Crystal	Space group	System	measured	Theory	Remark	Result
Sr-åkermanite (Sr2MgSi2O7)	P-421m	on the r2SCAN structure	-	G0W0@r²SCAN, plus r²SCAN's shift by spin-orbit coupling	-	calculated Eg (direct) 8.06 eV
alpha-Zn3P2	P42/nmc	-	longitudinal speed of sound 5290 m/s, or 5.29 km/s (polycrystal, ultrasonic), transverse speed of sound 2501 m/s (polycrystal, ultrasonic), Debye temperature 320 K (tetragonal)	r2SCAN	-	longitudinal sound velocity 5.19 km/s; transverse speed of sound 2.90 km/s; Debye temperature 363 K
HgCdSBr	Cmmm	-	-	rev-vdW-DF2	-	atomic volume 27.4 Å³ per atom
monoclinic Li2In2SiS6	Cc	-	a = 12.074, b = 7.022, c = 12.08 Å (single crystal, 296 K, single-crystal diffraction, on the paper's own axes)	r2SCAN	-	lattice parameter along the a axis 12.174 Å; b 7.076 Å; cell length c 12.151 Å; lattice parameter β 110.07 degrees
GdCd4O(BO3)3	Cm	on the r2SCAN structure	-	HISS	-	calculated Eg (direct) 4.70 eV
monoclinic sodium aluminum fluoride (Na3AlF6)	P2_1/c	-	refractive index 1.334 (cryolite, at 589 nm), size of the birefringence 0.001 (cryolite, monoclinic, at 589 nm, maximum birefringence)	B3LYP	of the electrons alone, at long wavelengths	refractive index 1.34; optical birefringence 0.00157
α-BaZn2As2	-	-	a = 10.01, b = 4.246, c = 10.91 Å (diffraction, on the paper's own axes)	PBE	-	lattice parameter along the a axis 10.117 Å; b 4.283 Å
wurtzite ZnS	P63mc	-	band gap 3.91 eV (2H, 2 K, gap at Gamma)	HSEsol	-	calculated E_gap 3.37 eV
tetragonal CsAuCl3 perovskite	-	-	a = 7.49, c = 10.87 Å (tetragonal perovskite superlattice)	LDA	-	lattice parameter along the a axis 7.147 Å; cell length c 10.501 Å
orthorhombic indium bromide (InBr)	Cmcm	-	volume 32.67 Å³/atom (diffraction)	r2SCAN	-	atomic volume 32.5 Å³ per atom
B20 CoSi	P2_13	-	bulk modulus 207 GPa	r²SCAN+D4	-	bulk modulus 254 GPa
cubic SrF2	-	-	a = 5.784 Å (fluorite type)	r²SCANh	-	lattice parameter along the a axis 5.781 Å